Computed values

MACE-MPA-0 (machine-learned potential) predicts that orthorhombic CoPt3Ni2V3 in Imm2 has a wavenumber of the lowest-lying optical phonon at the Brillouin zone centre (negative if imaginary) of -91.43 cm-1. DFT-HSE06 gives triclinic La4Y3AlO12 in P-1 ((100)-plane biaxial strain: +1.2%) a computed minimum direct band gap of 5.963 eV. DFT-HSE06 predicts that triclinic Ge2Bi2Te5 in P1 has a mean atomic volume of 33.3 Å³ per atom. DFT-PBEsol predicts that SrAl2O4 in P21 (-0.5% biaxial strain in the (010) plane) has a computed minimum direct band gap of 4.290 eV. Experimentally, unstrained SrAl2O4 (P21) has an optical gap of 6.5 eV (onset of fundamental absorption in VUV spectra). PET-OMat-S (machine-learned potential) predicts that Mo3Pt2NiSi3 in P3m1 has an incompressibility of 166 GPa. DFT-r2SCAN gives AlBNSb in P3m1 a calculated density of 4.793 g/cc, a mean distance to the closest neighbouring atom of 1.986 angstrom, a lattice parameter a of 3.248 angstrom, a unit cell dimension c of 19.75 angstrom and a mean first-shell distance at the Sb site of 2.517 angstrom. HSE12 predicts that trigonal Rh5PtNi4 in P3m1 (uniaxial strain ε = -1.2% along [0001]) (remark: doubtful: the cells may be in different spin or electronic states, so their differences needn't come from the stated change) has a N(E) within ~0.2 eV of EF of 0.294 states/eV per atom, a spin polarization around the Fermi energy of -7.62 % and a maximum local spin moment of 1.552 μ_B. HISS gives LiSc2BiO6 in R3 (-0.75% biaxial strain in the (0001) plane) a computed band gap Eg of 4.75 eV.